With r²SCAN, we obtain for Ag4Mg8Pd2SiSn (space group #12) a shortest Si–neighbor distance in the first coordination shell of 2.801 Å and a longest center-to-vertex distance in the Si coordination polyhedron of 2.917 Å.

With PET-OMAD-S (machine-learned potential), we obtain for N2PbSiTi4 (space group #10) a compression modulus of 148 GPa.

With HSE, we obtain for Ac2HfN2S2 (space group #139) a unit-cell edge length a of 4.295 Å, a c of 15.12 Å, a calculated density of 8.626 g/cm³ and a mean nearest-neighbor separation of 2.473 Å.

Calculations on C3SiTa3Zr (space group #160) with r²SCAN yield a formation energy per atom of -0.67 eV/atom.

With HSE, we obtain for Ta2Ti (space group #194) a formation energy per atom of 0.31 eV/atom.

Calculations on O8Sr3V2 (space group #166) (+1% equibiaxial strain in (10-10)) with GGA-PBEsol yield an E_strained − E_unstrained of 1.315 meV per atom and an average in-plane normal stress (+ tensile, − compressive) of 1.655 GPa.

Calculations on COS (space group #160) (P = 1.5 GPa) with rVV10 yield an electron band mass of 1.34 mₑ.

Calculations on FeGaI6 (space group #8) (P = 2 GPa) with MACE-MPA-0+D3(BJ) (machine-learned potential) yield a V/N of 34.7 Å³/atom.

With optB88-vdW, we obtain for C12H16Cl2AuN4O2 (space group #2) (-1.6% equibiaxial strain in (001)) (remark: doubtful: the average over energy may be far from the value at the Fermi level itself, and can even change the other way) an average DOS within approximately ±0.4 eV of the Fermi level of 0.074 states/eV per atom.

Calculations on B2 MoW (space group #221) (+2% equibiaxial strain in (001)) with GGA-PBEsol (remark: without LO-TO splitting) yield an ω_max(Γ) of 180 cm⁻¹.

As measured, C26H10F4S4 (P21/c) has a volume of 11.46 Å³/atom (113 K, diffraction). Calculations on C26H10F4S4 (space group #14) with HSE06+D3(BJ) yield a V/N of 11.4 Å³/atom.

With GGA-PBEsol, we obtain for Co2Fe2Ni (space group #160) (-1.2% equibiaxial strain in (0001)) a unit-cell edge length a of 2.436 Å, a calculated density of 9.106 g/cm³, a mean nearest-neighbor separation of 2.430 Å, a shortest Co–neighbor distance in the first coordination shell of 2.421 Å, a longest center-to-vertex distance in the Co coordination polyhedron of 2.494 Å and a strain component in the direction normal to (0001) of 0.534 %.

With rev-vdW-DF2, we obtain for HfS2Se2V (space group #164) a magnetic moment of 0.16 Bohr magnetons per atom.

With HSE, we obtain for InO4W (space group #164) (-2% equibiaxial strain in (10-10)) a V/N of 18.5 Å³/atom.

With SOGGA, we obtain for Cd2Pb3S8Sn3 (space group #25) (+1% uniaxial deformation along [100]) a V/N of 23.2 Å³/atom.

Calculations on Pt4NiCu5 (space group P4/mmm) with EAM (force field) (remark: doubtful: it relaxed to a cell whose proportions differ from the given one's by over 8%) yield a GH of 51.37 GPa, an E_Hill of 140.4 GPa, an elastic tensor component C11 of 260.4 GPa, an elastic tensor component C12 of 113.8 GPa, an elastic tensor component C13 of 157.3 GPa and an elastic tensor component C33 of 207.4 GPa.